DFT results

orthorhombic PdS₂, -1.5% biaxial strain parallel to (001) | rev-vdW-DF2 | longest distance from S to its first shell of neighbours 2.336 Å | strain normal to the (001) plane 3.318 %
intermetallic PdRu₃ (Pm3̄m, no. 221) | GGA-PBEsol | energy of formation 0.2 eV/atom
CrTiHfN₃ (chromium titanium hafnium nitride) (Imm2, no. 44), +2% (001) biaxial strain, out-of-plane dimension fixed | BLYP | density of states within about 0.2 eV of the Fermi level 0.382 states/eV per atom | spin polarisation near the Fermi level -22.54 % | largest spin moment on one atom 2.306 μB
HfZr2TiS8 (P-4m2) | MACE-MPA-0 (machine-learned potential) | energy of formation -1.2 eV/atom
Au1 B2 C2 In1 (P3̄m1, no. 164) | rev-vdW-DF2 | density of states within about 0.2 eV of the Fermi level 0.227 states/eV per atom
CrN (chromium nitride) (P6₃/mmc, no. 194) | GGA-PBEsol | density of states within about 0.2 eV of the Fermi level 0.709 states/eV per atom
Ca₂TiPbO₆ (calcium titanium lead oxide) (P4/mmm, no. 123) | TPSS (remark: doubtful) | hole mass (harmonic mean over directions) 0.573 m_e
TiNbN₂ (titanium niobium nitride) (R3̄m, no. 166) | MACE-MPA-0 (machine-learned potential) | energy relative to the Pmm2 structure -129.6 meV/atom
La₂GaAlS₆ (lanthanum gallium aluminum sulfide) (P4/mmm, no. 123) | GGA-PBEsol (remark: doubtful) | density of states within about 0.2 eV of the Fermi level 0.160 states/eV per atom
Sn4ZnS5 (I4/mmm) | BLYP (remark: without LO-TO splitting) | top optical phonon 334 cm-1
F5 Mn3 O1 (P1̄, no. 2), +3% biaxial strain parallel to (001) | GGA-PBEsol (remark: not the ground state) | longest distance from O to its first shell of neighbours 1.963 Å | strain normal to the (001) plane -2.712 %
WTaC₂ (tungsten tantalum carbide) (R3̄m, no. 166) | LAK | density of states within about 0.2 eV of the Fermi level 0.346 states/eV per atom | mean Fermi velocity 8.108 10⁵ m/s
rocksalt TiC (Fm3̄m, no. 225), +2% biaxial strain parallel to (111) | GFN1-xTB (tight binding) | volume 10 Å³/atom; vs observed: unstrained TiC (Fm-3m): volume = 10.13 Å³/atom (diffraction)
Sr₂BiTaO₆ (strontium bismuth tantalum oxide) (Pmm2, no. 25) | vdW-DF-C09 (remark: doubtful: it includes the strain energy of another functional's geometry) | energy of formation -2.7 eV/atom
Fe₂O₃ (iron oxide) (R3̄c, no. 167), uniaxially strained by +1% along [112̄0] | CHGNet 0.3.0 (machine-learned potential) | energy relative to the unstrained cell 0.463 meV/atom | uniaxial stress, positive in tension 1.411 GPa
cubic perovskite PbTiO₃ | GW (G0W0@PBE) | theoretical smallest direct gap 2.850 eV
austenite (Fe) | r2SCAN meta-GGA (remark: not the ground state) | net moment 2.8 μB/atom; vs observed: Fe (fcc, Fm-3m): saturation moment per atom = 2.5 μB (film, metastable fcc, epitaxial, high-spin, lattice constant 3.65 A)
Cl1 O4 P1 Sc4 (C2/m, no. 12) | DFT-LDA (remark: doubtful) | hole mass (harmonic mean over directions) 0.538 m_e
CsCl-type MnHg, -3% biaxial strain parallel to (111) | DFT-LDA | density of states within about 0.4 eV of the Fermi level 0.688 states/eV per atom | largest spin moment on one atom 3.619 μB; vs observed: unstrained MnHg (Pm-3m): ordered moment = 3.9 μB (for Mn, neutron diffraction)
CuZnO₂ (copper zinc oxide) (P3m1, no. 156) | DFT-LDA | density of states within about 0.2 eV of the Fermi level 0.609 states/eV per atom | mean Fermi velocity 2.345 10⁵ m/s
MgIn₂HfO₆ (magnesium indium hafnium oxide) (P3̄m1, no. 164) | MACE-MPA-0 (machine-learned potential) | lowest optical phonon at the zone centre (negative if imaginary) 80.31 cm⁻¹
MnCoNi2 (Pmmm), -3% uniaxial strain along [100] | DFT-LDA | theoretical band gap 0.0 eV
NbTi₃Si₄ (niobium titanium silicide) (Pmmm, no. 47) | GGA-PBE (remark: doubtful: it includes the strain energy of another functional's geometry) | energy of formation -0.5 eV/atom
Sn₃Si₂ (tin silicide) (Cm, no. 8) | SevenNet-0 (machine-learned potential) | shear modulus (Hill average) 16.46 GPa | Young's modulus (Hill average) 44.59 GPa | Poisson's ratio (Hill average) 0.355 | Vickers hardness (empirical estimate) 2.485 GPa | longitudinal speed of sound in a polycrystal 3.948 km/s | transverse speed of sound in a polycrystal 1.873 km/s